## Cu3Zn2Al [#123]
PET-OMat-S (machine-learned potential) results
bulk modulus B: 117 GPa

## ZrGeO4 [#119]
MACE-MPA-0 (machine-learned potential) results
Hill-averaged shear modulus GH: 53.05 GPa
Young's modulus (Voigt–Reuss–Hill average): 143.7 GPa
C11: 256.5 GPa
C12: 108.1 GPa
C13: 129.5 GPa
C33: 229.0 GPa

## zinc-blende GaN
PBE0 results
computed lowest direct bandgap: 3.585 eV
lab value: band gap = 3.3 eV (zincblende, 0 K)

## Na6Ti2CrF18 [#150]
PBE+U results
net spin moment: 0.1 μB/atom

## GeSSe, sheet, +1.2% uniaxial strain in its plane, at right angles to a shortest lattice vector
PBE results
mean nearest-neighbour (NN) spacing: 2.491 Å
height difference Δz between the highest and lowest atoms: 2.901 Å
smallest first-neighbour distance of selenium: 2.552 Å
distance from Se to its farthest first-shell neighbor: 2.569 Å
lateral strain ε_lat (in-plane): -0.351 %

## Fe3Ni2 [P4/mmm], -1.2% biaxial strain in the (001) plane
PET-OMat-S (machine-learned potential) results
E(ε) − E(0): 2.419 meV/atom
mean biaxial stress (tension positive): -2.927 GPa

## ZrV2SSe5 [#156]
r2SCAN results
DOS near EF (about ±0.2 eV): 0.402 states/eV per atom
spin polarisation in the vicinity of the Fermi level: 70.49 %
largest on-site spin moment: 1.368 Bohr magnetons

## HfTi2VO8 [#3]
rSCAN results
largest on-site spin moment: 0.953 Bohr magnetons

## LiAg3Cl2Br2 [#99]
PET-OMAD-S (machine-learned potential) results
remark: without LO-TO splitting
highest Γ-point phonon frequency: 276 cm-1

## Cu6Ir3Pt [#187], 8 GPa
PBEsol results
volume: 13 Å³/atom

## HfTe2 [P-3m1]
r2SCAN+rVV10 results
lowest zone-centre optic mode frequency (negative when imaginary): 94.10 cm-1

## ScNi3 [#221]
PET-OMat-S (machine-learned potential) results
volume: 13 Å³/atom

## Pb2ScTaO6 [P4/mmm]
LDA results
remark: without LO-TO splitting
highest Γ-point phonon frequency: 784 cm-1
lab value: Pb2ScTaO6 (Fm-3m): highest zone-centre phonon = 830 cm⁻¹ (Raman scattering)

## Ta2WTiO8 [#6], same cell size and shape as V2WTiO8
PW91 results
DOS near EF (about ±0.4 eV): 0.472 states/eV per atom

## Ag3Au5 [#139], +2% biaxial strain parallel to (110), zero out-of-plane strain
PBEsol results
E(ε) − E(0): 12.26 meV/atom
mean biaxial stress (tension positive): 5.571 GPa

## SrGaSO2 [P4/mmm]
PBEsol results
DOS near EF (about ±0.2 eV): 0.943 states/eV per atom

## ZrTi6PtSi8 [#6], uniaxial ε_[001] = +2.25%, ε⊥ = 0
PBEsol results
DOS near EF (about ±0.4 eV): 0.526 states/eV per atom
E(ε) − E(0): 3.975 meV/atom
σ (uniaxial, tension positive): 3.893 GPa

## MoWS4, nanosheet
LAK results
ionization energy: 6.1 eV

## Si5Ge3 [#215], 1.5 GPa
Tersoff (force field) results
lowest zone-centre optic mode frequency (negative when imaginary): 178.8 cm-1

## Tl2Te5 [#87]
PBEsol results
bulk modulus B: 19 GPa

## Sn2ZrS5Se [#156]
PBE+D3(BJ) results
hole effective mass (harmonic mean over directions): 0.627 m_0

## A-La2O3, +3% equibiaxial strain in (0001)
revPBE results
static relative permittivity: 46
lab value: unstrained La2O3 (hexagonal, P-3m1): static permittivity = 30

## In2TeSe, nanosheet
LDA results
remark: doubtful
ionization energy: 5.4 eV

## Mg7Ta [Fm-3m], +1% uniaxial strain along [001]
PBE results
volume: 21 Å³/atom

## Ga4Te2SeS, nanosheet, -2% uniaxial strain along the shortest lattice vector
PBEsol results
computed lowest direct bandgap: 1.404 eV

## SiO2 [#9], uniaxial ε_[010] = +3%, ε⊥ = 0
PBE results
remark: doubtful
hole effective mass (harmonic mean over directions): 2.132 m_0

## K2NaBiF6 [#123]
AM05 results
volume: 19 Å³/atom

## Ta4Si3 [R3m]
PBE results
formation energy: 0.1 eV atom⁻¹

## SnSi4C5 [Imm2], -4.5% biaxial strain in the (001) plane
PET-OMAD-S (machine-learned potential) results
E(ε) − E(0): 56.76 meV/atom
mean biaxial stress (tension positive): -19.15 GPa

## NbWMo2Se8 [#156], 2 GPa
PBE+D3(BJ) results
lattice constant a: 3.288 Å
length of lattice vector c: 24.80 Å
density ρ: 7.872 g cm⁻³
mean nearest-neighbour (NN) spacing: 2.535 Å
smallest first-neighbour distance of selenium: 2.523 Å
distance from Se to its farthest first-shell neighbor: 2.563 Å

## β-Si3N4, under uniaxial strain of +4.5% in the [11-20] direction
PBE results
volume: 11 Å³/atom
lab value: unstrained Si3N4 (P63/m): volume = 10.40 Å³/atom (295 K, diffraction)

## Cd3ZnSe2Te2 [#8], under uniaxial strain of -1% in the [001] direction
r2SCAN results
conduction-band effective mass: 0.09 m_0